Simulation summary

Task: estimate the PET-OMat-S (machine-learned potential) result for Ti4CoIr3Sb4 in P-43m.
Answer: bulk modulus K 152 GPa

Task: estimate the DFT-PBE result for a sulfur dopant on a nitrogen site (next to 6 Hf) in Hf3 N4 Nb1 in Pm-3m, No. 221 (site fraction 1/16).
Answer: N(E) within ~0.4 eV of EF 0.382 states/eV per atom

Task: estimate the PET-OMAD-S (machine-learned potential) result for the (100) surface of GaAl in C2/m (14.2 Å film).
Answer: γ_surf 0.68 J/m2

Task: estimate the DFT-PBE result for Mg1 O2 Zn1 (10-10) in R-3m, No. 166 (3.5 Å thick film).
Answer: γ_surf 1.40 J/m2

Experimentally, Cu2MnSnS4 (I-42m) has an ordered moment of 4.28 μB (single crystal, for Mn, 2 K, single-crystal neutron diffraction).
Q: What does DFT-PBE give for Cu2MnSnS4 in Fmm2?
A: The N(E) within ~0.4 eV of EF is 0.167 states/eV per atom, the degree of spin polarisation around EF is 14.65 % and the largest single-site spin moment (m_max) is 4.024 μ_B.

Q: What does PBE+D3(BJ) give for Cd1 S4 Zn3 (11-20) in P3m1, No. 156 (7.8 Å thick film)?
A: The ionization potential (IP) is 6.06 eV.

Q: What does DFT-PBE give for Ge1 Hf1 O8 Si1 Zr1 in Pmmm, No. 47 (remark: doubtful: the cell and its end members may not have kept one structure)?
A: The mixing energy relative to ZrGe₂SiO₈ and ZrHf₂SiO₈ in the Pmmm structure is 25.96 meV atom⁻¹.

Task: estimate the DFT-PBEsol result for InGaAl2Se6 in Pm.
Answer: E_f -0.63 eV atom⁻¹

Q: What does DFT-PBE give for C4 Nb1 Ti3 in R-3m, No. 166?
A: The N(E) within ~0.4 eV of EF is 0.249 states/eV per atom.

Task: estimate the PET-OMat-S (machine-learned potential) result for a two-dimensional structure of Ge3 S1 Sb6 Se2 Te9.
Answer: E_f -0.14 eV atom⁻¹

Task: estimate the DFT-PBE result for In1 La2 Ni2 in P4/mbm, No. 127.
Answer: N(E) within ~0.2 eV of EF 0.701 states/eV per atom

Task: estimate the rigid-ion Morse (force field) result for Ge1 O4 Sn1 (110) in I4₁md, No. 109 (9.4 Å thick film).
Answer: γ_surf 1.96 J/m2